Calculated properties

* TaW2CN2 in Amm2: r2SCAN+rVV10 D(E) averaged from about 0.2 eV below to about 0.2 eV above EF 0.325 states/eV per atom
* MgCdZn₂O₄ in P3m1, No. 156: MACE-MPA-0 (machine-learned potential) G_Hill 30.65 GPa, Young's modulus (Voigt–Reuss–Hill average) 84.04 GPa, C11 150.0 GPa, C12 85.45 GPa, C13 83.60 GPa, C33 172.8 GPa
* wurtzite CdO (112̄0) surface in P6₃mc, No. 186, t_film = 5.5 Å: CHGNet 0.3.0 (machine-learned potential) specific surface energy 0.58 J m⁻² [lab value: CdO (Fm-3m): mean surface energy 0.5 J/m² (rough surface enthalpy from heat of dissolution of powder, heat of solution calorimetry)]
* Al3InO6 in R3: r²SCAN (remark: doubtful: it includes the strain energy of another functional's geometry) ΔE_mix vs. R3̄c In₂O₃ and R3̄c Al₂O₃ 58.90 meV atom⁻¹
* Ba2HfZrO6 in P4/mmm: GGA-PBEsol mean high-frequency relative permittivity 4.839
* Sn2GeSiO8 in I-4, neutral Sn vacancy (8-fold site), 24-atom cell, from the pure elements: GGA-PBEsol ΔEf 11.21 eV
* PbGeCSi in R3m, No. 160, substitutional N impurity at the C site, N doping level: 14.3%: GGA-PBEsol unit-cell parameter a 3.835 Å, c 18.69 Å, average distance from the impurity site to its closest neighbour 1.786 Å, ΔV_atom/V_atom 0.714 %
* BiCrS₂Br₂ in Pmm2, No. 25: vdW-DF2 D(E) averaged from about 0.2 eV below to about 0.2 eV above EF 0.230 states/eV per atom, spin polarization near EF 99.82 %, largest local spin magnetic moment μ_spin 3.167 μB
* ordered Mg₀.₅Cd₀.₅Te (110) surface in I4̄2d, No. 122, t_film = 11.4 Å: LDA E_vac − E_VBM 5.74 eV
* ordered Mg₀.₅Zn₀.₅O, slab cut parallel to the (110) plane, slab thickness ca. 8 Å, Miller indices {100} referred to the underlying cubic lattice: WC electron affinity 3.28 eV
* YInN₂ (100) surface in P4/nmm, No. 129, t_film = 3.4 Å: GGA-PBEsol electron affinity 3.13 eV
* CoAl in P2₁3, No. 198, neutral Co antisite on the Al site, 32-atom host supercell, Al-rich regime: GGA-PBE ΔEf 2.28 eV
* ordered Ge₀.₅Si₀.₅C in P6₃mc, No. 186: HSE06@PBE computed largest Eg near the Fermi energy 3.271 eV, computed highest occupied to lowest unoccupied eigenvalue gap 3.271 eV
* CoCuGa₃ in P3m1, No. 156: GGA-PBE unit-cell parameter a 4.130 Å, c 4.964 Å, density ρ 7.509 g/cc, average nearest-neighbour interatomic distance 2.449 Å, separation of the closest pair of atoms 2.415 Å
* α-CsReO4 in I41/amd: r²SCAN volume per atom 21.5 Å3/atom
* Hf₃Ni₂Si₃ in Cmcm, No. 63: LDA computed VBM–CBM gap 0.00 eV
* Sb₂SeTe₂ in R3m, No. 160, free-standing 2D crystal, 3-layer slab: PBEsol+D3(BJ) (remark: doubtful: the gap is so narrow that the bands may be crossed or inverted) computed VBM–CBM gap 0.13 eV [lab value: bulk Sb2SeTe2 (R-3m): band gap 0.34 eV (296 K, optical transmission)]
* ZrMoP₂ (010) surface in Imm2, No. 44, t_film = 5.1 Å: GGA-PBEsol average nearest-neighbour interatomic distance 2.435 Å, film thickness measured between the outermost atomic centers 3.495 Å, separation of the closest pair of atoms 2.371 Å
* Au₃Mg₂ in P3̄m1, No. 164: LDA (VWN) D(E) averaged from about 0.2 eV below to about 0.2 eV above EF 0.342 states/eV per atom
* SnGeSSe in R3m, No. 160: PBE0 computed largest Eg near the Fermi energy 1.252 eV, computed highest occupied to lowest unoccupied eigenvalue gap 1.252 eV
* LiInSe2 in Pna21, (010) surface, 12.8 Å film: PBE0@PBE electron affinity 3.73 eV
* IrCo₂Ni, slab cut parallel to the (100) plane, approximately 10 Å in thickness, {100}-oriented in the parent tetragonal frame, platinum in place of the outermost cobalt: GGA-PBE D(E) averaged from about 0.2 eV below to about 0.2 eV above EF 1.379 states/eV per atom, spin polarization near EF -33.99 %, largest local spin magnetic moment μ_spin 1.820 μB
* CoFe (010) surface in Cmmm, No. 65, t_film = 12.0 Å: GGA-PBEsol average nearest-neighbour interatomic distance 2.400 Å, film thickness measured between the outermost atomic centers 10.11 Å, separation of the closest pair of atoms 2.357 Å
* L12 Fe₃Ge (111) surface, t_film = 6.2 Å: GGA-PBEsol largest local spin magnetic moment μ_spin 2.223 μB
* B20 NiSi (001) surface in P2₁3, No. 198, t_film = 13.4 Å: r²SCAN average nearest-neighbour interatomic distance 2.310 Å, film thickness measured between the outermost atomic centers 12.06 Å, separation of the closest pair of atoms 2.248 Å
* Zr₂S₂SeTe in Pm, No. 6, free-standing 2D crystal, 1L nanosheet: LDA (remark: doubtful) D(E) averaged from about 0.2 eV below to about 0.2 eV above EF 0.136 states/eV per atom
* P-Ti₃AlC, neutral C antisite on the Al site, periodic cell with 35 atoms: GGA-PBEsol D(E) averaged from about 0.4 eV below to about 0.4 eV above EF 0.655 states/eV per atom
* FeCo₂NiB₄ in Amm2, No. 38: r²SCAN D(E) averaged from about 0.4 eV below to about 0.4 eV above EF 0.412 states/eV per atom, spin polarization near EF 3.97 %, largest local spin magnetic moment μ_spin 1.198 μB
* InGaAsSb in Pmm2, No. 25: GGA-PBEsol unit-cell parameter a 4.287 Å, unit-cell parameter b 4.326 Å, c 6.124 Å
* TaNbP2 in Imm2, (100) surface, 8.3 Å film: GGA-PBEsol work function Φ 4.49 eV
* GeO2 in C2/m, (001) surface, 12.8 Å film: GGA-PBE specific surface energy 0.32 J m⁻²
* VCr2Se2Te4 in C2/m, sheet, 1 layer: LDA largest local spin magnetic moment μ_spin 0.000 μB